Computed values

GGA-PBEsol gives hexagonal NiZr2SbP (space group P63/mmc, no. 194) a formation energy of -1.00 eV/atom.
PET-MAD-S 1.6 (machine-learned potential) gives CoB (space group Pnma) (-0.75% biaxial strain in the (100) plane) a volume of 7.5 Å³/atom. Experiment gives unstrained CoB (Pnma) a volume of 7.86 Å³/atom (diffraction).
HSE gives cubic ScRb3F6 (space group Fm-3m, no. 225) a formation energy of -3.41 eV/atom.
GGA-PBEsol predicts that eta-AuSn4 (space group Ccce) has a volume of 24.8 Å³/atom. In the lab, AuSn4 (Aea2) shows a volume of 24.84 Å³/atom (diffraction).
HSE06+D3(BJ) predicts that triclinic C8H7BrO2Ru (space group P-1, no. 2) (at a pressure of 2 GPa) has a volume of 10.5 Å³/atom. In the lab, C8H7BrO2Ru (P-1) at ambient pressure shows a volume of 12.71 Å³/atom (298 K, diffraction).
rev-vdW-DF2 predicts that SrAlGeH (space group P3m1) (remark: without LO-TO splitting) has a highest zone-center phonon of 1208 cm-1. Experiment gives it a highest zone-centre phonon of 1220 cm⁻¹ (powder, FT-IR absorption in a KBr pellet).
M06-SX gives rhombohedral Mg3CdO4 (space group R-3m, no. 166) a calculated smallest direct gap of 4.394 eV.
GGA-PBEsol predicts that tetragonal SnNiAg2 (space group P4/nmm, no. 129) has an elastic constant C33 of 130.4 GPa, an elastic constant C44 of 45.93 GPa, a Poisson's ratio (Hill average) of 0.381, a longitudinal speed of sound in a polycrystal of 3.988 km/s, a transverse speed of sound in a polycrystal of 1.751 km/s and an elastic Debye temperature of 232.9 K.